DFT results

zinc-blende mercury(II) telluride by PBE+D3(BJ) (remark: without LO-TO splitting) → highest Γ-point phonon frequency 109 cm⁻¹; vs measured: HgTe (zinc blende, F-43m): highest zone-centre phonon = 116 cm⁻¹ (film, 1.5 K, resonant Raman scattering)
monoclinic Ga4Al2P3N3 [#6] by PBEsol (remark: without LO-TO splitting) → highest Γ-point phonon frequency 674 cm⁻¹